Computed values

According to r²SCAN+D3(BJ), bismuth niobate (BiNbO4) (No. 36) ((001) biaxial strain, ε = -1%) has a calculated min. direct gap of 3.169 eV. In experiments on BiNbO4 (P-1), the optical gap is 3.36 eV (at an unstated temperature, by diffuse reflectance, on a polycrystal).
According to r²SCAN, Mg2Co3Ga (No. 166) ((0001) biaxial strain, ε = -2%) has a minimum optical phonon frequency ω_min at the Γ point (imaginary modes negative) of 147.9 cm^-1.
According to HSE06, ordered In0.6Al0.4P0.4As0.6 (No. 160) has a CBM effective mass of 0.09 m0.
According to PBEsol, ordered Hf1.5Zr0.5NiGa3 (No. 160) has an atomic volume of 16 Å3/atom.
At the GAM level, scandium(III) selenide (Sc2Se3) (No. 12) (remark: doubtful) shows a CBM effective mass of 0.98 m0.
At the MS1 level, V4Pt (No. 166) shows a mean density of states in a window of roughly ±0.2 eV centred on E_F of 0.949 states/eV per atom.
According to r²SCAN, Li2LaAlO4 (No. 121) (remark: doubtful) has a harmonic mean of the directional hole effective masses of 2.846 m0.
At the r²SCAN-L level, AgFeSb (P4/nmm) shows a mean density of states in a window of roughly ±0.2 eV centred on E_F of 0.563 states/eV per atom, a spin polarization around the Fermi energy of -37.80 % and a highest spin magnetic moment among all atomic sites of 2.670 μ_B.
At the r²SCAN-L level, SrMgO2 (No. 129) shows a heat of formation of -2.8 eV per atom.
According to LDA, Al2Ga3P4Sb (R3m) has an atomic volume of 21 Å3/atom.
According to HSE06, Si4Ge2SnC (No. 8) has a mean density of states in a window of roughly ±0.4 eV centred on E_F of 0.108 states/eV per atom and an energy of mixing ΔE_mix (reference states: Si2GeSn and Si2GeC, both in space group Cm) of 171.3 meV atom⁻¹.
According to PBEsol, ilmenite-type magnesium titanate has a calculated band gap E_g of 3.6 eV. In the lab, MgTiO3 (R-3) shows a band gap of 3.7 eV (geikielite).
According to MACE-MPA-0 (machine-learned potential), Ba2LuZrO6 (No. 12) has a minimum optical phonon frequency ω_min at the Γ point (imaginary modes negative) of -34.08 cm^-1.
According to PBEsol, Mg2TiGa (No. 123) has an elastic modulus C13 of 40.40 GPa, an elastic modulus C33 of 136.1 GPa, an elastic modulus C44 of 66.58 GPa, an intraband plasma frequency ω_p (isotropic average) of 3.791 eV, a Drude plasma frequency for light polarized in the basal plane of 3.962 eV and a c-axis Drude plasma frequency of 3.422 eV.
According to AM05, TiRh2Al3 (No. 123) ((001) biaxial strain, ε = -0.75%) has an atomic volume of 14 Å3/atom.
According to PBEsol, magnesium indium sulfide (MgIn2S4) (No. 82) has an elastic Debye temperature θ_D of 234.3 K.
According to r²SCAN, NbWV2Ge2 (No. 99) has a minimum optical phonon frequency ω_min at the Γ point (imaginary modes negative) of 84.79 cm^-1.
At the HSE06+D3 level, bismuth sulfide (Bi2S3) (No. 166) shows a mass per unit volume of 6.473 g/cc, an average nearest-neighbor distance of 2.762 Å, a cell length a of 4.006 Å, a c-axis lattice parameter of 28.48 Å and an average Bi-site bond length (6 nearest neighbors) of 2.839 Å. Measurements on Bi2S3 (orthorhombic, Pnma) find a density of 6.78 g/cm³ (298 K).
According to mBEEF, gahnite (zinc aluminate) has a calculated min. direct gap of 4.891 eV.
At the LDA level, AlBP2 (No. 156) shows a calculated band gap E_g of 0.3 eV.
According to HSE06, VTiSi (P4/nmm) (on the lattice of ZrTiSi) has a calculated band gap E_g of 0.0 eV.
At the r²SCAN level, TaNb5N6 (No. 187) shows a bulk resistivity at room temperature of 21 μΩ·cm.
According to MS2, Cu2InBSe4 (I-4) (remark: doubtful: it includes the strain energy of another functional's geometry) has a heat of formation of -0.2 eV per atom.
According to r²SCAN, Zr2VW (No. 166) has a magnetization M of 0.0 μB/atom.
According to r²SCAN, CuPtAg4 (No. 12) has a mass per unit volume of 11.95 g/cc, an average nearest-neighbor distance of 2.794 Å, a cell length a of 4.913 Å, a lattice constant b of 8.531 Å, a c-axis lattice parameter of 4.881 Å and a β (conventional cell) of 110.4 degrees.
According to r²SCAN, chalcopyrite beryllium silicon nitride has an atomic volume of 8 Å3/atom. When BeSiN2 (Pna21) is measured, the volume is 8.36 Å³/atom (diffraction).
At the LDA level, Sc3CoIrSn (I4/mmm) (remark: doubtful: it includes the strain energy of another functional's geometry) shows a heat of formation of -0.7 eV per atom.
According to SevenNet-l3i5 (machine-learned potential), Eu2O2Se (No. 164) (-3% strain along [11-20], no Poisson relaxation) (remark: without LO-TO splitting) has a highest Γ-point phonon frequency of 368 cm^-1.
According to PBEsol, ordered In0.4Ga0.4Al0.2As (No. 119) has an elastic modulus C33 of 95.44 GPa, an elastic modulus C44 of 44.04 GPa, a Voigt-Reuss-Hill Poisson ratio ν_VRH of 0.272, a calculated Vickers hardness (empirical relation) of 5.187 GPa, a longitudinal sound velocity v_l (polycrystalline) of 4.611 km s⁻¹ and a polycrystalline transverse sound velocity of 2.582 km s⁻¹.
At the r²SCAN level, Y6Ge3Se2S (No. 12) ((001) biaxial strain, ε = -0.75%) shows a maximum first-shell bond length around sulfur of 2.922 Å and a strain perpendicular to the (001) plane of 0.531 %.
At the HSE06 level, MgCd3Hg2S6 (P3m1) (+1.6% uniaxial strain along [11-20], other dimensions held) shows a minimum optical phonon frequency ω_min at the Γ point (imaginary modes negative) of 24.11 cm^-1.
According to PBEsol, LaPtAs (No. 109) ((110) biaxial strain, ε = +1.5%) has a minimum optical phonon frequency ω_min at the Γ point (imaginary modes negative) of 39.94 cm^-1.